crystal & symmetry & experiment & functional & average volume per atom [A^3/atom] \\
\hline
Mn2MoWP4 & P-6m2, No. 187 & - & r²SCAN & 14 \\
Tl2Ag2PtO6 & C2/m & - & r²SCAN & 16 \\
HgTl3K3Br8 & R-3m, No. 166 & - & r²SCAN+rVV10 & 37 \\
Ag & P6/mmm, No. 191 & Ag (Fm-3m): volume 17.05 Å³/atom (293 K, diffraction) & r²SCAN & 18 \\
C15H10F6S2 & P-1, No. 2 & - & r²SCAN+rVV10 & 11 \\
ErHoCBr2 & P3m1, No. 156 & - & r²SCAN+rVV10 & 23 \\
Sn2Ge2O7 & P-1 & - & r²SCAN & 14 \\
CrAgRbO4 & P31c, No. 159 & - & r²SCAN & 18 \\